HSEsol gives a (101̄0)-oriented Ni₃PdSc₄ surface in R3̄m (3.9 Å film) a density of states within about 0.2 eV of the Fermi level of 0.527 states/eV per atom.
PBEsol+SOC gives SnFe₃ in Pm3̄m a density of states within about 0.2 eV of the Fermi level of 0.941 states/eV per atom, a largest spin moment on one atom of 2.229 μB and a largest orbital moment on one atom, in size of 0.074 μB. Experimentally, SnFe3 (P63/mmc) has an ordered moment of 2.27 μB (single crystal, for Fe, 2 K, SQUID saturation magnetisation per Fe).
HISS gives RhNb₄Ti₄ in I4/mmm a density of states within about 0.2 eV of the Fermi level of 1.067 states/eV per atom.
WC predicts that a (110)-oriented slab of GaZn₂Au (about 7 Å thick) has a density of states within about 0.2 eV of the Fermi level of 0.254 states/eV per atom.